First-principles data

| Formula | Space group | System | Method | Calculated band gap Eg [eV] | lab value |
|---|---|---|---|---|---|
| AuAg3In2 | Amm2, no. 38 | - | DFT-HSE06 | 0.00 | - |
| rock salt NaBr | Fm-3m, no. 225 | shear strain of +2.25% between the [110] and [001] directions | DFT-HSE06 | 5.29 | unstrained NaBr (NaCl structure, Fm-3m): band gap = 7.5 eV (approximate value) |
| KMgBi | P4/nmm, no. 129 | pressurized to 8 GPa | RS-DDH | 1.89 | KMgBi (P4/nmm) at ambient pressure: band gap = 0.02 eV (single crystal, 5.2 K, scanning tunnelling spectroscopy) |
| SiSSe | Ima2, no. 46 | - | r²SCAN+D3(BJ) | 2.58 | - |
| MgCdSSe | P3m1, no. 156 | pressurized to 2 GPa | DFT-HSE06 | 2.50 | - |
| Pb3Zn2S2Se3 | R3m, no. 160 | at the lattice parameters of Pb3Sn2S2Se3 | LC-ωPBE | 4.65 | - |
| TiP | R3m, no. 160 | - | rSCAN | 0.00 | - |
| SnSiO4 | C2221, no. 20 | - | DFT-HSE06 | 5.06 | - |